Simulation summary

With r2SCAN, we obtain for TiWCoCu (space group Pmmm) a lowest Γ-point phonon frequency excluding acoustic modes (imaginary reported as negative) of 136.0 cm-1. Experimentally, unstrained Ba2CdTeO6 (I4/m) has a band gap of 3.3 eV (powder, diffuse reflectance). Calculations on Ba2CdTeO6 (space group R-3) (biaxial ε∥ = +3.6%, (0001) plane) with DD-RSH-CAM yield a calculated minimum direct band gap of 3.936 eV. Calculations on Ag2CdSiS2Te2 (space group Fmm2) with HISS+SOC yield a maximum zone-centre phonon frequency ω_max of the modelled cell of 488.2 cm-1. Calculations on CuPd3Ni4 (space group R-3m) with PBEsol yield an average volume per atom of 12.3 Å³ per atom. Calculations on RbSrBiBr6 (space group P312) with PET-OMAD-S (machine-learned potential) yield an E_f of -1.57 eV/atom. With GW (G₀W₀@HSE06), we obtain for KLa2NbO6 (space group C2/m) (biaxial ε∥ = -1.5%, (010) plane) a calculated minimum direct band gap of 5.905 eV. With PBEsol, we obtain for Hf2CuAs4 (space group P-4m2) an E_f of -0.64 eV/atom. Experiment gives TaGe2 (C40, P6222) a band gap of 0 eV (a metal, no gap). Calculations on tantalum digermanide (space group Fddd) with PBEsol yield a calculated VBM–CBM gap of 0.00 eV.